| Crystal | Space group | Case | Theory | Remark | Result | measured |
|---|---|---|---|---|---|---|
| Rb2Sn2PBi | P3m1 | - | HSE06 | doubtful: the gap is so narrow that the bands may be crossed or inverted | computed lowest direct bandgap 0.052 eV | - |
| nickel phosphorus trisulfide (NiPS3) | C2/m | +1% [100] uniaxial strain | rev-vdW-DF2 | - | computed lowest direct bandgap 0.584 eV | NiPS3 (C2/m): optical gap 1.8 eV (roughly, the onset of absorption above weak d–d peaks, between 10 and 400 K, by spectroscopic ellipsometry, on a single crystal) |
| diphosphorus triselenide (P2Se3) | P-3m1 | - | HSE06+D3(BJ) | - | computed lowest direct bandgap 0.662 eV | - |
| Ca2CdPBi | Cmc21 | - | LC-ωPBE | - | computed lowest direct bandgap 5.131 eV; median of the optical transition energies 8.242 eV | - |
| Ag3SnF7 | R3m | - | PBEsol | - | computed lowest direct bandgap 0.641 eV | - |
| KTlCl4 | I41/a | +4.5% (100) biaxial strain, out-of-plane dimension fixed | HSE12 | - | computed lowest direct bandgap 4.301 eV | - |
| Al3B2As5 | I-4m2 | - | TASK | - | computed lowest direct bandgap 1.203 eV | - |
| C10H8 | P21/c | - | HSE06+D3(BJ) | - | computed lowest direct bandgap 4.014 eV | band gap 5.5 eV (upper end of the quoted range of measured gaps) |